Simulation summary

At the r2SCAN meta-GGA level, Au2Cd3 (Cmcm) shows a V/N of 19.1 Å³/atom.
According to r2SCAN+U, PbHfV2O8 (P-1, triclinic) has a V/N of 12.0 Å³/atom.
Measurements on Sb2O(SO4)2 (P41212) find a volume of 14.23 Å³/atom (diffraction). According to r2SCAN meta-GGA, Sb2O(SO4)2 (P4_12_12, tetragonal) has a V/N of 14.8 Å³/atom.
According to r2SCAN meta-GGA, Zn3Zr2TiN6 (P31m) has a V/N of 11.8 Å³/atom.
According to rev-vdW-DF2, KTlF2 (P4/nmm, tetragonal) has a V/N of 20.6 Å³/atom.
At the r2SCAN meta-GGA level, SrTa2V2O11 (Cc, monoclinic) shows a V/N of 14.8 Å³/atom.
According to r2SCAN meta-GGA, Zr2S (P6_3/mmc, hexagonal) has a V/N of 20.4 Å³/atom.
According to r2SCAN meta-GGA, Cs4Cu2Cd5S8 (C2, monoclinic) has a V/N of 27.4 Å³/atom.
According to r2SCAN meta-GGA, VZn2Al (P4/mmm) has a V/N of 13.9 Å³/atom.
At the r2SCAN meta-GGA level, BaSbO3 (Fm-3m, cubic) shows a V/N of 15.3 Å³/atom.
According to r2SCAN+rVV10, NaAgGaAlO4 (P3m1, trigonal) has a V/N of 10.5 Å³/atom.
At the r2SCAN meta-GGA level, V4O5 (I4/m) shows a V/N of 9.9 Å³/atom.
At the r2SCAN meta-GGA level, LuOSe (C2/m, monoclinic) shows a V/N of 17.8 Å³/atom.
According to r2SCAN+rVV10, Bi(IO3)(SeO4) (P2_1/c, monoclinic) has a V/N of 13.5 Å³/atom.
Measurements on SrO2 (I4/mmm) find a volume of 13.76 Å³/atom (diffraction). According to r2SCAN meta-GGA, SrO2 (Immm, orthorhombic) has a V/N of 15.2 Å³/atom.
Experiment gives NaNbO3 (R3c) a volume of 11.93 Å³/atom (84 K, diffraction). At the r2SCAN+rVV10 level, rhombohedral NaNbO3 (R3c, rhombohedral) shows a V/N of 11.8 Å³/atom.
According to r2SCAN meta-GGA, BiInS2 (R-3m, rhombohedral) has a V/N of 26.2 Å³/atom.
According to HSE06+D3, CuSbTeSe (Pnma, orthorhombic) has a V/N of 24.6 Å³/atom.
According to r2SCAN meta-GGA, TiOF (P4/mmm, tetragonal) has a V/N of 10.7 Å³/atom.
Measurements on KAuTe (P63/mmc) find a volume of 30.36 Å³/atom (diffraction). According to HSE06 hybrid DFT, KAuTe (P6_3/mmc, hexagonal) has a V/N of 31.9 Å³/atom.
Experimentally, BiReO4 (Cmcm) has a volume of 13.20 Å³/atom (diffraction). According to r2SCAN meta-GGA, BiReO4 (Cmcm) has a V/N of 13.3 Å³/atom.
At the r2SCAN meta-GGA level, Ta6WMnFe8Sb8 (F-43m, cubic) shows a V/N of 17.1 Å³/atom.
At the r2SCAN meta-GGA level, NaFe4P12 (Im-3, cubic) shows a V/N of 13.9 Å³/atom.
At the HSE06 hybrid DFT level, MgBe2O3 (R3m, rhombohedral) shows a V/N of 8.0 Å³/atom.
According to r2SCAN+D4, SbBrF2 (Cmc21) has a V/N of 23.0 Å³/atom.
At the GGA-PBEsol level, ScGaSi (Cmcm, orthorhombic) shows a V/N of 17.0 Å³/atom.
According to r2SCAN meta-GGA, wurtsalt ZnZrN2 has a V/N of 12.3 Å³/atom.
According to HSE06 hybrid DFT, Zn2GeSiSb4 (I-4, tetragonal) has a V/N of 28.1 Å³/atom.
According to r2SCAN meta-GGA, YBiCl6 (R3, rhombohedral) has a V/N of 32.8 Å³/atom.
According to r2SCAN+rVV10, LuAg3Te3 (R-3) has a V/N of 26.7 Å³/atom.
According to r2SCAN+rVV10, MgCd7Te16 (R-3, rhombohedral) has a V/N of 30.6 Å³/atom.
At the r2SCAN+rVV10 level, Ga3Ge2As3H4Cl4 (P3m1, trigonal) shows a V/N of 21.5 Å³/atom.